Calculated properties

PdAuAl2 [P-3m1] | r²SCAN | ρ: 8.523 g/cc | average nearest-neighbor distance ⟨d_NN⟩: 2.579 angstrom | cell parameter a: 3.829 angstrom | mean Al-site bond distance (CN = 6): 2.602 angstrom
MoMn [P4/nmm] | PBEsol (remark: not the ground state) | formation energy: 0.12 eV/atom
full-Heusler SnCo₂Sc | PBEsol | cell parameter a: 6.119 angstrom | ρ: 8.162 g/cc | average nearest-neighbor distance ⟨d_NN⟩: 2.650 angstrom [measured: a = 6.188 Å (diffraction)]
Sn₄MoS₁₀ [P3̄m1] | rev-vdW-DF2 | formation energy: -0.51 eV/atom
AgAu₂Sb [P4/mmm] | LDA | near-Fermi-level density of states (DOS, window half-width ≈ 0.2 eV): 0.390 states/eV per atom
CuZr [Cmcm] | PBEsol | atomic volume: 16.9 Å^3/atom
Ni₃PtFe₂Re₄ [P4mm] | r²SCAN | atomic volume: 12.8 Å^3/atom
IrMoTaTi [F4̄3m] | HSE06 (remark: without LO-TO splitting) | ω_max(Γ): 257 cm⁻¹
NiBaS₂O₈ [R3̄] | SevenNet-0 (machine-learned potential) | elastic tensor component C44: 29.05 GPa | Voigt-Reuss-Hill Poisson ratio ν_VRH: 0.266 | longitudinal wave speed c_L in a polycrystal: 4.637 km s⁻¹ | shear sound speed (polycrystalline): 2.619 km s⁻¹ | θ_D from elastic constants: 367.7 K
Al₆Ba₄O₁₂Se [I4̄3m] | r²SCAN | Voigt–Reuss–Hill shear modulus: 40.78 GPa | polycrystalline Young's modulus (Hill): 106.2 GPa | elastic tensor component C11: 129.1 GPa | elastic tensor component C12: 69.15 GPa | elastic tensor component C44: 50.14 GPa
Hf₂Ge [I4/mcm] | HISS+SOC | computed energy band gap: 0.00 eV [measured: band gap = 0 eV (metallic, no gap)]
TaNO2F6 [C2/m], at 1 GPa | optPBE-vdW | atomic volume: 13.4 Å^3/atom